First-principles data

r2SCAN with HSE06 band edges run on BaZn3Sn4O12 (space group Im-3), Zn vacancy finished: (-/2-) defect level above the top of the valence band = 1.27 eV, (-/2-) defect level below the bottom of the conduction band = 1.68 eV
r2SCAN with HSE06 band edges run on Ba2Sn3O8 (space group C2/m), Ba on Sn's site, site 4h at 0 0.26 0.5 (remark: further charges may be stable) finished: no. of unpaired electrons for defect charge 0 = 0.00, no. of unpaired electrons for defect charge -1 = 1, no. of unpaired electrons for defect charge -2 = 0.00
r²SCAN run on Ga2SnO4 (gallium tin oxide) (space group No. 40), (120) slab, half a plane of O termination above O and Ga finished: γ_surf = 1.0 J m-2
r2SCAN with HSE06 band edges run on AgCuS (silver copper sulfide) (space group No. 62), cobalt dopant on a copper site (Co(Cu)), at the defect's most favorable μ limit finished: formation energy E_f of the defect with charge +1 for a Fermi level at the top of the valence band = 0.76 eV, formation energy E_f of the defect with charge 0 for a Fermi level at the top of the valence band = 1.17 eV, formation energy E_f of the defect with charge -1 for a Fermi level at the top of the valence band = 2.54 eV, formation energy E_f of the defect with charge -2 for a Fermi level at the top of the valence band = 4.48 eV
HSE06 on a learned potential's paths run on Mg3Nb6O11 (magnesium niobium oxide) (space group No. 164), migration of the magnesium vacancy, ion charge: 2, path: the easiest finished: migration energy barrier = 1.18 eV
r2SCAN with HSE06 band edges run on CdGaAsS (space group No. 160), carbon dopant on an arsenic site (C(As)) finished: (0/-) defect level above the top of the valence band = 0.04 eV, (0/-) defect level below the bottom of the conduction band = 1.35 eV
r2SCAN+rVV10 run on zinc-blende InAs (space group No. 216) finished: volume per atom = 28 Å^3/atom [experimental value: volume 27.79 Å³/atom (diffraction)]
r2SCAN+U run on BiNiO3 (bismuth nickel oxide) (space group No. 11), (121) slab, 3 O termination above O finished: sphere-integrated magnetic moment of the topmost nickel atoms = 1.62 μ_B
HSE run on ZrSiO4 (space group No. 141), aluminum dopant on a silicon site adjacent to an aluminum dopant on a silicon site (Al(Si)–Al(Si)) (remark: Al_Si–Al_Si(+2) can rearrange into a lower defect; the host may rearrange around Al_Si–Al_Si(+2)) finished: M_tot (q = +2) = 2 μ_B
r²SCAN run on rock-salt YS (110) surface, YS termination above YS finished: outward displacement of the outermost Y atoms relative to the slab centre = -0.19 Å, outward displacement of the outermost S atoms relative to the slab centre = 0.07 Å
r²SCAN run on cubic Laves phase SrIr2 (100) surface, 2 Ir termination above Sr finished: E_vac − EF = 4.1 eV
r²SCAN run on zincite (ZnO), aluminum dopant on a zinc site adjacent to a magnesium dopant on a zinc site (Al(Zn)–Mg(Zn)) finished: association energy (Al(Zn)[+] + Mg(Zn)[0] ⇌ (Al(Zn)–Mg(Zn))[+], positive if bound) = 0.00 eV